Experimentally, Mn2CaP2 (P-3m1) has an ordered moment of 4.2 μB (for Mn, give or take 0.5, at a low temperature, by neutron diffraction, on a single crystal). Calculations on Mn2CaP2 in P-3m1 with HSE06+D3 yield a maximum atomic magnetic moment μ_max of 4.13 Bohr magnetons and a saturation magnetic polarisation Js of 0.00 T.
Calculations on Li9Cr2F15 in P-3 with r²SCAN+U (remark: the magnetic order is undecided) yield a maximum atomic magnetic moment μ_max of 2.41 Bohr magnetons, a saturation magnetic polarisation Js of 0.29 T and an E(lowest non-FM order) − E(FM) of 0.0 meV per magnetic atom.